First-principles data

At the PBEsol level, a (0001)-oriented surface of hexagonal lanthanum oxide (space group #164) (thickness t = 6.0 Å) shows an ionization potential (IP) of 5.6 eV. According to PBE, a (11-20)-oriented surface of ferroelectric lithium tantalate (space group #161) (thickness t = 5.1 Å) has an ionization potential (IP) of 6.2 eV. According to PBE+rVV10L, a sheet of 3R-WS2 (space group R3m) (1 layer) has an ionization potential (IP) of 5.7 eV. As measured, WS2 (R3m) has an ionisation energy of 5.74 eV (film, 1 layer). At the LDA level, a (111)-oriented surface of cubic diamond (carbon) (hydrogen-terminated film, 12.3 Å thick) shows an ionization potential (IP) of 3.8 eV. At the PBEsol level, a (001)-oriented surface of perovskite lanthanum scandate (thickness t = 11.3 Å) shows an ionization potential (IP) of 5.6 eV. According to PBE+rVV10L, an ultrathin sheet of Ge<sub>4</sub>S<sub>2</sub>SeTe (remark: doubtful) has an ionization potential (IP) of 4.3 eV. According to rev-vdW-DF2, an ultrathin sheet of rhombohedral SnBiSbTe<sub>4</sub> (space group #160) (2-layer slab) (remark: doubtful) has an ionization potential (IP) of 5.0 eV. At the PBE level, a (001)-oriented surface of monoclinic hafnium oxide (thickness t = 5.2 Å) shows an ionization potential (IP) of 7.2 eV. According to revTPSS, a (010)-oriented surface of orthorhombic tin monosulfide (space group #62) (thickness t = 8.0 Å) has an ionization potential (IP) of 5.1 eV. Experimentally, SnS (Pnma) has an ionisation energy of 4.71 eV (single crystal, 300 K, XPS). According to r²SCAN, an ultrathin sheet of rhombohedral antimony telluride (space group #166) (1-layer slab) has an ionization potential (IP) of 5.0 eV. According to r²SCAN, a (010)-oriented surface of monoclinic ZnCd<sub>2</sub>Hg<sub>3</sub>S<sub>3</sub>Te<sub>3</sub> (space group #8) (thickness t = 13.0 Å) has an ionization potential (IP) of 5.5 eV. At the PW91 level, a (10-10)-oriented surface of hexagonal lead sulfide (space group #186) (thickness t = 10.7 Å) shows an ionization potential (IP) of 5.0 eV. Experimentally, PbS (Fm-3m) has an ionisation energy of 5 eV (photoemission threshold). At the HSEsol level, the (11-20) surface of Al2PAs (space group R3m) (11.8 Å film) shows an ionization potential (IP) of 6.0 eV. According to revTPSS, a (010)-oriented surface of monoclinic ordered In<sub>0.75</sub>Al<sub>0.25</sub>As (space group #8) (thickness t = 10.5 Å) has an ionization potential (IP) of 5.0 eV. At the LDA level, a (010)-oriented surface of double perovskite MgLa<sub>2</sub>TiO<sub>6</sub> (thickness t = 8.5 Å) shows an ionization potential (IP) of 6.1 eV. According to PBEsol, a (001)-oriented surface of diamond cubic silicon (space group #227) (hydrogen-terminated film, 4.1 Å thick) has an ionization potential (IP) of 5.6 eV.